NiO, free-standing 2D crystal, +2.4% in-plane uniaxial strain perpendicular to the shortest lattice vector, other dimensions fixed | WC | N(E) within ~0.2 eV of E_F 0.680 states/eV per atom | electron spin polarization in an energy window around E_F -42.22 % | highest spin moment of any atom 0.883 μB
thortveitite-type As2Mg2O7 | LAK (remark: doubtful) | direction-averaged hole mass m_h (harmonic mean) 2.656 m₀
AlNbRu2 (space group P4/mmm, No. 123), ε_[100] = +2.4%, uniaxial | MACE-MPA-0 (machine-learned potential) | mean atomic volume 15.1 Å³ per atom; vs measured: unstrained AlNbRu2 (Fm-3m): volume = 14.43 Å³/atom (diffraction)
AlAu2Sn (space group P-6m2, No. 187), uniaxial [0001] strain of -2.25%, laterally clamped | DFT-PBEsol | mean nearest-neighbour distance 2.679 angstrom | distance from tin to the closest atom in its first coordination shell 2.755 angstrom | distance from Sn to its farthest first-shell neighbor 2.755 angstrom
Pt4B3 (space group C2/c) | DFT-PBEsol | N(E) within ~0.4 eV of E_F 0.232 states/eV per atom
In3P2Sb (space group Imm2, No. 44) | PET-OMat-S (machine-learned potential) | Debye temperature (elastic) 247.8 K
PtBi (space group Pm-3m) | optB88-vdW | E_form 0.14 eV per atom
Al4AsSb3 (space group R3m, No. 160), +3% equibiaxial strain in (0001) | PBE0 | computed lowest direct bandgap 1.340 eV
CGeSi2 (space group P3m1, No. 156) | SCAN (remark: doubtful: it includes the strain energy of another functional's geometry) | E_form 0.38 eV per atom
BaMn2O6Sr (space group P-6m2, No. 187), ε_[1-100] = +1.2%, uniaxial | DFT-PBE (remark: not the ground state) | computed energy band gap 0.26 eV
CdGa2Li (space group P2/m, No. 10) | MACE-MPA-0 (machine-learned potential) | E_form -0.13 eV per atom
BiLiO6Pb2 (space group R3, No. 146) | HSE06@PBE | computed lowest direct bandgap 2.143 eV
Fe2Ni (space group P-3m1) | DFT (r2SCAN) | N(E) within ~0.2 eV of E_F 0.916 states/eV per atom | mean carrier speed at the Fermi energy 3.224 10⁵ m/s | electron spin polarization in an energy window around E_F -71.02 % | highest spin moment of any atom 2.859 μB
LaPt5 (space group P6/mmm, No. 191), +1.5% equibiaxial strain in (0001) | DFT-PBEsol | (0001) out-of-plane strain -0.997 %
Mn2AlNbS6 (space group R3) | PET-OMat-S (machine-learned potential) (remark: without LO-TO splitting) | maximum zone-center phonon frequency (no LO-TO splitting) 339 cm^-1
Fe4Co3Ni (space group P4/mmm), +0.5% uniaxial strain along [110] | WC | total magnetic moment per atom 2.12 μB/atom
hcp Co, (0001) in-plane biaxial strain of +1.6%, no out-of-plane cell relaxation | DFT (r2SCAN) | total magnetic moment per atom 1.77 μB/atom; vs measured: unstrained Co (P63/mmc): saturation moment per atom = 1.7 μB (bulk)
HfTi5C3N3 (space group Pm), +4.5% shear strain between [001] and [010] | PW91 | N(E) within ~0.4 eV of E_F 0.322 states/eV per atom
AgCl6Rb2Sb (space group Fm-3m, No. 225), +2.4% equibiaxial strain in (111) | DFT-PBEsol | direction-averaged hole mass m_h (harmonic mean) 0.361 m₀ | E(ε) − E(0) 2.823 meV/atom | mean in-plane normal stress in the tension-positive convention 0.748 GPa
GaAlBN3 (space group P3m1), at 6 GPa | DFT-PBE | cell length a 2.963 angstrom | c-axis length 14.57 angstrom | density 4.484 g/cc | mean nearest-neighbour distance 1.729 angstrom | distance from nitrogen to the closest atom in its first coordination shell 1.508 angstrom | distance from N to its farthest first-shell neighbor 1.944 angstrom
Ga4TeSe2S (space group P3m1), P3m1 order with 12% unlike pairs | DFT (LDA) (remark: doubtful: it includes the strain energy of another functional's geometry) | ΔE relative to the P3m1 ordered structure (25% unlike pairs) 0.317 meV/atom
rutile O2V (space group P42/mnm, No. 136), FM | WC | mean atomic volume 9.7 Å³ per atom; vs measured: O2V (P42/mnm): volume = 9.77 Å³/atom (diffraction)
Hf3Zr2C5 (space group C2/m), -1.6% uniaxial strain along [001] | DFT-PBE | cell length a 10.94 angstrom | cell parameter along the b axis 3.317 angstrom | c-axis length 7.962 angstrom | density 10.22 g/cc | mean nearest-neighbour distance 2.322 angstrom | distance from carbon to the closest atom in its first coordination shell 2.318 angstrom
CuMnSb (space group I-4m2), +2.25% biaxial strain in the (110) plane | DFT-PBEsol | cell length a 4.233 angstrom | c-axis length 6.072 angstrom | density 7.341 g/cc | mean nearest-neighbour distance 2.605 angstrom | distance from copper to the closest atom in its first coordination shell 2.605 angstrom | distance from Cu to its farthest first-shell neighbor 2.605 angstrom